La2Rh2Li (space group P4/mbm); PET-OMAD-S (machine-learned potential); min. optical phonon freq. at Γ (imag. as negative) 25.05 1/cm
Sn3SSe2 (space group Cmmm); PBEsol; enthalpy of formation -0.4 eV atom⁻¹
SnF2 (space group P41212); PBE (remark: doubtful); average volume per atom 20 Å3/atom [experiment: SnF2 (P212121): volume = 18.11 Å³/atom (diffraction)]
HfTiSe4, free-standing 2D crystal, ε_xx = +4%, other strain components zero, x ∥ shortest lattice vector; LDA; N(E) within ~0.2 eV of E_F 0.113 states/eV per atom; energy relative to the unstrained structure 12.77 meV per atom; σ_2D (uniaxial, tensile positive) 2.635 N/m
RhPtO4 (space group Pmmm), (001) biaxial strain, ε = +1.2%; SevenNet-0 (machine-learned potential); average volume per atom 11 Å3/atom
Pb6PAs3 (space group R-3m), (0001) biaxial strain, ε = +1%; PBEsol; energy relative to the unstrained structure 0.676 meV per atom; average in-plane normal stress (+ tensile, − compressive) 0.388 GPa
moschelite (HgI) (space group I4/mmm), at 1 GPa; PBE0@PBE; calculated energy band gap 2.5 eV [experiment: HgI (I4/mmm): band gap = 2.37 eV (at 300 K, by optical absorption, on a single crystal)]
Li3PSeS3 (space group Aem2); PBE; enthalpy of formation -0.9 eV atom⁻¹